Within DFT-HSE06, cubic HfO2 (space group Fm-3m) is found to have a volume of 11 Å³ per atom. Experimentally, HfO2 (Fm-3m) has a volume of 11.15 Å³/atom (diffraction).
Within SCAN+rVV10, Sc2Al3AgSe8 (space group Imm2, No. 44) is found to have a volume of 23 Å³ per atom.
CuAlC4N4 (space group P-43m, No. 215) was studied in DFT-PBEsol, where its volume equals 20 Å³ per atom.
SrPd2Sn2 (space group C2/m) was studied in DFT-PBEsol, where its volume equals 23 Å³ per atom.
Within DFT-HSE06, Cu2ZnGeTe2S2 (space group Fmm2, No. 42) is found to have a volume of 23 Å³ per atom.
Within r2SCAN+D3(BJ), 3R-MoSe2 (space group R3m, No. 160) (+1.5% strain applied along the [1-100] axis) is found to have a volume of 21 Å³ per atom.
Ge2Sb2O (space group Cmc21) was studied in DFT-PBEsol, where its volume equals 24 Å³ per atom.
Within MEAM (force field), VNi (space group P21/m, No. 11) (+1.6% strain applied along the [010] axis) is found to have a volume of 13 Å³ per atom.
V3Ir5 (space group Amm2, No. 38) was studied in optB86b-vdW, where its volume equals 14 Å³ per atom.
CaAuZn2Si (space group I4mm) (-1.2% uniaxial strain along [100]) was studied in DFT-r2SCAN, where its volume equals 19 Å³ per atom.
Within PET-OMAD-S (machine-learned potential), CaAlSi (space group Imma, No. 74) is found to have a volume of 19 Å³ per atom.
Within DFT-r2SCAN, ZrPdAg (space group I4mm, No. 107) is found to have a volume of 18 Å³ per atom.
Ba (space group Cmcm) was studied in DFT-HSE06, where its volume equals 68 Å³ per atom. As measured, Ba (Im-3m) has a volume of 62.50 Å³/atom (5 K, diffraction).
Y2LuF3Br6 (space group C2/m) was studied in HSE06+D3(BJ), where its volume equals 27 Å³ per atom.
h-BN-type ZnO (space group P63/mmc, No. 194) was studied in OFR2, where its volume equals 11 Å³ per atom. As measured, ZnO (P63mc) has a volume of 11.90 Å³/atom (293 K, diffraction).
ordered Sn0.5Ge0.25Si0.25 (space group R3m, No. 160) was studied in PET-OMAD-S (machine-learned potential), where its volume equals 28 Å³ per atom.